C4H8CdCl2N8 (P21/c): theory against experiment

Volume: expt.: 11.85 Å³/atom (298 K, diffraction) | calculated: r²SCAN+rVV10 11.26 Å³/atom